formula & symmetry & system & theory & remark & result & observed \\
\hline
SiO$_{2}$ (100) & P2$_{1}$ & film 13.1 angstroms in thickness & DFT (PBE) & - & surface energy σ 1.72 J m-2 & SiO2 (phase not stated): mean surface energy 0.287 J/m² \\
intermetallic MgAg & R-3m & - & EAM (force field) & doubtful: it relaxed to a cell whose proportions differ from the given one's by over 8% & volume 19.5 Å³/atom & MgAg (Pm-3m): volume 16.85 Å³/atom (diffraction) \\
Hf$_{6}$Al$_{2}$CN & C2/m & neutral Al vacancy (V$_{\mathrm{Al}}$), 30-atom host supercell & DFT (PBEsol) & - & density of states within about 0.4 eV of the Fermi energy 0.602 states/eV per atom & - \\
Sn$_{2}$CGe & Cm & B substitutional on Sn (B$_{\mathrm{Sn}}$) (next to 1 C), 1 out of 18 & revPBE+D3(BJ) & doubtful: it includes the strain energy of another functional's geometry & energy of substitution 0.02 eV & - \\